Simulation summary

V5Ge4 [Pnma]
functional: GGA-PBEsol
remark: the magnetic order is undecided
max. atomic moment: 0.27 μ_B
magnetisation μ0M: 0.05 T
Fermi-level spin polarization magnitude: 22 %
min(E_non-FM) − EFM: 1 meV per magnetic atom

monoclinic ferric orthophosphate
functional: r²SCAN+U
max. atomic moment: 3.90 μ_B
magnetisation μ0M: 0.00 T
min(E_non-FM) − EFM: -29 meV per magnetic atom
experiment: FePO4 (Pnma): ordered moment = 4.15 μB (for Fe, at 2 K, by neutron diffraction, on a powder)

BaCo5As3 [Cmcm]
functional: r²SCAN
max. atomic moment: 1.77 μ_B
magnetisation μ0M: 0.00 T
Fermi-level spin polarization magnitude: 0.00 %
min(E_non-FM) − EFM: -6 meV per magnetic atom

Nb3Co4B7 [Cmcm]
functional: r²SCAN
remark: the magnetic order is undecided
max. atomic moment: 0.46 μ_B
magnetisation μ0M: 0.12 T
Fermi-level spin polarization magnitude: 6 %
min(E_non-FM) − EFM: 0.0 meV per magnetic atom

Mn3Co4Ga [R-3m]
functional: r²SCAN
max. atomic moment: 3.25 μ_B
magnetisation μ0M: 0.00 T
Fermi-level spin polarization magnitude: 0.00 %
min(E_non-FM) − EFM: -16 meV per magnetic atom

In3CrO6 [R-3]
functional: r²SCAN
remark: the magnetic order is undecided
max. atomic moment: 2.45 μ_B
magnetisation μ0M: 0.00 T
min(E_non-FM) − EFM: -2 meV per magnetic atom

Y3Rh [Pnma]
functional: r²SCAN
max. atomic moment: 0.05 μ_B
magnetisation μ0M: 0.06 T
Fermi-level spin polarization magnitude: 5 %
min(E_non-FM) − EFM: 8 meV per magnetic atom

Li2Fe(CO3)2 [P21/c]
functional: r²SCAN
max. atomic moment: 3.39 μ_B
magnetisation μ0M: 0.00 T
min(E_non-FM) − EFM: -4 meV per magnetic atom

NaV2O5 [Pmmn]
functional: r²SCAN+U
max. atomic moment: 0.39 μ_B
magnetisation μ0M: 0.00 T
min(E_non-FM) − EFM: -8 meV per magnetic atom

Ca2MnF6 [P-3m1]
functional: r²SCAN+U
max. atomic moment: 4.37 μ_B
magnetisation μ0M: 0.00 T
min(E_non-FM) − EFM: -4 meV per magnetic atom

elemental manganese [I-43m]
functional: r²SCAN
max. atomic moment: 3.93 μ_B
magnetisation μ0M: 0.30 T
Fermi-level spin polarization magnitude: 14 %
experiment: ordered moment = 2.32 μB (α, for Mn, site I, noncollinear antiferromagnetic state, Freeman-Watson form factor, neutron diffraction)

BaCaVO(PO4)2 [P21/c]
functional: r²SCAN+U
remark: the magnetic order is undecided
max. atomic moment: 0.72 μ_B
magnetisation μ0M: 0.06 T
min(E_non-FM) − EFM: 0.0 meV per magnetic atom

vanadium(IV) telluride [C2/m]
functional: r²SCAN+rVV10
remark: the magnetic order is undecided
max. atomic moment: 1.55 μ_B
magnetisation μ0M: 0.20 T
Fermi-level spin polarization magnitude: 57 %
min(E_non-FM) − EFM: 2.4 meV per magnetic atom

Zn2VO4 [P4122]
functional: r²SCAN+rVV10
remark: the magnetic order is undecided
max. atomic moment: 0.80 μ_B
magnetisation μ0M: 0.16 T
min(E_non-FM) − EFM: 0.0 meV per magnetic atom

Cr4SiSe8 [F-43m]
functional: r²SCAN
max. atomic moment: 2.90 μ_B
magnetisation μ0M: 0.00 T
min(E_non-FM) − EFM: -6.7 meV per magnetic atom

LaCo2Ga [Pmma]
functional: r²SCAN
remark: the magnetic order is undecided
max. atomic moment: 1.77 μ_B
magnetisation μ0M: 0.00 T
Fermi-level spin polarization magnitude: 0.00 %
min(E_non-FM) − EFM: -1 meV per magnetic atom

V3MoO6 [Pna21]
functional: r²SCAN+U
max. atomic moment: 1.65 μ_B
magnetisation μ0M: 0.62 T
min(E_non-FM) − EFM: -33 meV per magnetic atom

Cu2MnI4 [I-42m]
functional: HSEsol
max. atomic moment: 4.49 μ_B
magnetisation μ0M: 0.00 T
min(E_non-FM) − EFM: -1 meV per magnetic atom

CuMgP2O7 [P-1]
functional: r²SCAN+U
max. atomic moment: 0.75 μ_B
magnetisation μ0M: 0.00 T
min(E_non-FM) − EFM: -6 meV per magnetic atom

Eu3CdO [Pm-3m]
functional: r²SCAN
max. atomic moment: 6.75 μ_B
magnetisation μ0M: 2.05 T
Fermi-level spin polarization magnitude: 51 %
min(E_non-FM) − EFM: 20 meV per magnetic atom

MnFe3Si4 [R3]
functional: r²SCAN
max. atomic moment: 2.23 μ_B
magnetisation μ0M: 0.68 T
Fermi-level spin polarization magnitude: 80 %
min(E_non-FM) − EFM: 12 meV per magnetic atom

copper(II) hexafluorotitanate [P-1]
functional: r²SCAN+U+rVV10
max. atomic moment: 0.83 μ_B
magnetisation μ0M: 0.00 T
min(E_non-FM) − EFM: -1 meV per magnetic atom

CoTiO3 [R-3]
functional: r²SCAN
max. atomic moment: 2.52 μ_B
magnetisation μ0M: 0.00 T
min(E_non-FM) − EFM: -5 meV per magnetic atom
experiment: ordered moment = 3.08 μB (for Co, at 1.5 K, by neutron diffraction, on a powder)

In3VO6 [Ia-3]
functional: r²SCAN+U
max. atomic moment: 1.59 μ_B
magnetisation μ0M: 0.00 T
min(E_non-FM) − EFM: -2 meV per magnetic atom

ScIn [P4/mmm]
functional: r²SCAN
max. atomic moment: 0.40 μ_B
magnetisation μ0M: 0.00 T
Fermi-level spin polarization magnitude: 0.00 %
min(E_non-FM) − EFM: -49 meV per magnetic atom

Ag3FeV2O8 [C2/c]
functional: r²SCAN+U
max. atomic moment: 4.00 μ_B
magnetisation μ0M: 0.00 T
min(E_non-FM) − EFM: -3 meV per magnetic atom

W2Co21B6 [Fm-3m]
functional: r²SCAN
max. atomic moment: 2.12 μ_B
magnetisation μ0M: 1.02 T
Fermi-level spin polarization magnitude: 43 %
min(E_non-FM) − EFM: 19 meV per magnetic atom

Sc12Ni5Bi [Immm]
functional: r²SCAN
remark: the magnetic order is undecided
max. atomic moment: 0.31 μ_B
magnetisation μ0M: 0.05 T
Fermi-level spin polarization magnitude: 11 %

Fe5Co4 [I4/mmm]
functional: r²SCAN
max. atomic moment: 3.02 μ_B
magnetisation μ0M: 2.44 T
Fermi-level spin polarization magnitude: 40 %
min(E_non-FM) − EFM: 207 meV per magnetic atom

LiFe6Ge5 [R-3m]
functional: r²SCAN
max. atomic moment: 2.54 μ_B
magnetisation μ0M: 0.01 T
Fermi-level spin polarization magnitude: 10 %
min(E_non-FM) − EFM: -33 meV per magnetic atom

Mn7(PO4)6 [P-1]
functional: r²SCAN+U
remark: the magnetic order is undecided
max. atomic moment: 4.32 μ_B
magnetisation μ0M: 0.57 T
min(E_non-FM) − EFM: -1 meV per magnetic atom

α-Fe2O3 [R-3c]
functional: r²SCAN+U
max. atomic moment: 3.89 μ_B
magnetisation μ0M: 0.00 T
min(E_non-FM) − EFM: -254 meV per magnetic atom
experiment: ordered moment = 5 μB (α, corundum, for Fe), saturation magnetisation = 0.00314 T (hematite, weak moment from spin canting)